tetragonal CdRbSb [P4/nmm, tetragonal] / HSEsol / net magnetic moment μ: 0.00 μ_B/atom
orthorhombic ReCr$_3$O$_6$F$_2$ [Cmmm, orthorhombic] / r2SCAN / formation energy per atom: -2.33 eV atom⁻¹
PbAlF5 [C2/m] / r2SCAN+rVV10 / formation energy per atom: -3.31 eV atom⁻¹
trigonal SnMgF$_4$ [P3m1, trigonal] / PBE / cell volume per atom: 22.8 Å³ per atom
cubic perovskite MgKH$_3$ / r2SCAN / net magnetic moment μ: 0.00 μ_B/atom
orthorhombic PbSO$_4$ [Cmcm, orthorhombic] / r2SCAN+rVV10 / theoretical bandgap energy: 4.84 eV
Li3TaS4 [Pmn21] / r2SCAN / formation energy per atom: -1.31 eV atom⁻¹
monoclinic SnCoKO$_4$ [P2/c, monoclinic] / r2SCAN+U / theoretical minimum direct band gap: 3.20 eV
MoTeS [I-4m2] / r2SCAN+D4 / calculated density: 6.32 g/cm³ / energy relative to competing phases: 48 meV atom⁻¹ / electronic density of states at the Fermi level N(E$_F$): 0.88 per eV per atom
tetragonal Bi$_2$TlMg$_2$Na [P4mm, tetragonal] / r2SCAN+rVV10 / cell volume per atom: 29.7 Å³ per atom
orthorhombic PtCuO$_2$ [Pmna, orthorhombic] / PBE / net magnetic moment μ: 0.00 μ_B/atom
rhombohedral CrFeF$_6$ [R-3, rhombohedral], start: r²SCAN / G0W0@r2SCAN / G0W0 quasiparticle band gap (r2SCAN starting point): 3.71 eV / minimum spin-conserving direct band gap (r2SCAN+G0W0): 3.75 eV / CBM spin splitting (G0W0, r²SCAN starting point): 2.31 eV / energy separation between the spin-up and spin-down valence band maxima in single-shot GW starting from r2SCAN: 1.66 eV
BaSbO2(OH)3 [P1] / r2SCAN+rVV10 / cell volume per atom: 10.6 Å³ per atom
triclinic FeNa$_2$TeO$_6$ [P-1, triclinic] / PBE / highest magnetic moment on any atom: 2.78 μB / spontaneous magnetization: 0.00 T / E(lowest non-FM order) − E(FM): -68 meV per magnetic atom
orthorhombic Fe$_2$CsF$_7$ [Pmc2$_1$, orthorhombic] / r2SCAN+U / calculated density: 4.04 g/cm³ / energy relative to competing phases: 3 meV atom⁻¹
quaternary Heusler CoFeMnSi / PBE / net magnetic moment μ: 1.00 μ_B/atom; vs expt.: saturation moment per atom = 1.012 μB (5 K, SQUID magnetometry)
trigonal PbAg$_4$BaS$_4$ [P-3m1, trigonal] / an optimally tuned hybrid (PBE-based) / tuned percentage of short-range HF exchange: 20.5 % / Wannier spread Ω of the orbital used for tuning: 3.50 Å²
TlW6Br9Cl4 [Imm2] / G0W0@r2SCAN (with r2SCAN's spin-orbit coupling added) / theoretical lowest direct G₀W₀ quasiparticle gap including SOC: 3.14 eV / theoretical ΔE$_g$ (direct minus fundamental, SOC-corrected G0W0): 0.07 eV
hexagonal PdEuAs [P6$_3$/mmc, hexagonal] / PBE / net magnetic moment μ: 2.19 μ_B/atom
rhombohedral Y$_2$CaH$_4$ [R-3m, rhombohedral] / r2SCAN / highest magnetic moment on any atom: 0.09 μB / spontaneous magnetization: 0.13 T / magnitude of the spin polarization at the Fermi level: 32 % / E(lowest non-FM order) − E(FM): 50 meV per magnetic atom
mohite (SnCu$_2$S$_3$) / PBE / calculated density: 4.60 g/cm³ / energy relative to competing phases: 18 meV atom⁻¹ / cohesive energy per atom: 3.57 eV atom⁻¹ / electronic density of states at the Fermi level N(E$_F$): 0.03 per eV per atom; vs expt.: density = 4.708 g/cm³ (monoclinic, X-ray density)
NaLuS2 [R-3m] / rev-vdW-DF2 / cell volume per atom: 21.4 Å³ per atom; vs expt.: volume = 21.69 Å³/atom (300 K, diffraction)
rhombohedral Co$_3$Mn$_2$Sb$_2$ [R3m, rhombohedral] / r2SCAN / net magnetic moment μ: 1.29 μ_B/atom; vs expt.: Co1.5MnSb (alloy, L2_1/C1_b): saturation moment per atom = 1.4 μB
orthorhombic AgErBaSe$_3$ [Cmcm, orthorhombic] / HSE06 (remark: 4f levels left out) / theoretical bandgap energy: 2.04 eV
orthorhombic NbNa$_2$SbO$_6$ [Imma, orthorhombic] / r2SCAN / theoretical minimum direct band gap: 3.80 eV
NiPd2Bi2 [P-6m2] / r2SCAN / net magnetic moment μ: 0.00 μ_B/atom
orthorhombic AgRbS [Cmcm, orthorhombic] / PBE / calculated density: 3.16 g/cm³ / energy relative to competing phases: -87 meV atom⁻¹ / cohesive energy per atom: 2.83 eV atom⁻¹
orthorhombic MnZnO$_2$ [Pna2$_1$, orthorhombic] / PBE+U / net magnetic moment μ: 0.00 μ_B/atom
triclinic LiCl·6H$_2$O [P-1, triclinic] / r2SCAN+D3 / calculated density: 1.50 g/cm³ / energy relative to competing phases: 10 meV atom⁻¹
tetragonal AlBaTlF$_6$ [P4/nmm, tetragonal] / r2SCAN / calculated density: 5.65 g/cm³ / cohesive energy per atom: 5.03 eV atom⁻¹
elpasolite InLiK$_2$F$_6$ / PBE0 / theoretical minimum direct band gap: 8.58 eV / calculated density: 3.67 g/cm³ / energy relative to competing phases: 3 meV atom⁻¹
cubic In$_3$Ba$_3$Ge$_{20}$ [Pm-3n, cubic] / r2SCAN / formation energy per atom: -0.19 eV atom⁻¹